Simulation summary

Crystal  Symmetry  Case  Theory  Remark  Result  measured
hexagonal lithium antimonide  -  -  DFT-PBEsol  -  D_calc 3.050 g/cm3; avg. NN distance rNN 2.688 Å; lattice constant a 4.654 Å; cell parameter along the c axis 8.278 Å; average of the 11 shortest interatomic distances from the Sb site 2.880 Å  density 2.98 g/cm³ (α, Na3As type, X-ray density), a = 4.71, c = 8.326 Å (hexagonal Na3As (D0_18) type, high-temperature modification)
MgGaTe₂I  P2/m  -  DFT-PBEsol  -  D_calc 5.047 g/cm3; avg. NN distance rNN 2.794 Å; lattice constant a 4.514 Å; b 3.977 Å; cell parameter along the c axis 8.827 Å; β angle of the conventional unit cell 98.65 degrees  -
MgZnAl₄O₈  F-43m  -  DFT-PBEsol  -  D_calc 4.067 g/cm3; avg. NN distance rNN 1.923 Å; lattice constant a 8.102 Å; average of the 4 shortest interatomic distances from the O site 1.927 Å  -
Ti₃NbSi₈  Amm2  -  DFT-r2SCAN  -  D_calc 4.444 g/cm3; avg. NN distance rNN 2.492 Å; lattice constant a 7.165 Å; b 3.527 Å; cell parameter along the c axis 13.64 Å; average of the 10 shortest interatomic distances from the Nb site 2.698 Å  -
BaSrFeBiO₆  F-43m  biaxial ε∥ = +3.6%, (001) plane  DFT-PBEsol  not the ground state  D_calc 6.737 g/cm3; avg. NN distance rNN 2.129 Å; shortest bond length from O to its first coordination sphere 1.815 Å; longest O bond length in the first coordination shell 1.949 Å; strain along the (001) plane normal -1.863 %  -
Cs2PtI6  Fm-3m  -  DFT-PBE  -  D_calc 4.970 g/cm3; avg. NN distance rNN 3.042 Å; lattice constant a 11.78 Å; average of the 6 shortest interatomic distances from the Pt site 2.720 Å  a = 11.158 Å (diffraction)
WSSe  P-3m1  -  PBE+D3(BJ)  -  D_calc 8.788 g/cm3; avg. NN distance rNN 2.452 Å; lattice constant a 3.214 Å; cell parameter along the c axis 12.46 Å; average of the 6 shortest interatomic distances from the W site 2.471 Å  -
InAu₂As₂P  P3m1  -  DFT-PBEsol  -  D_calc 7.982 g/cm3; avg. NN distance rNN 2.463 Å; lattice constant a 3.992 Å; cell parameter along the c axis 20.79 Å; average of the 4 shortest interatomic distances from the Au site 2.459 Å  -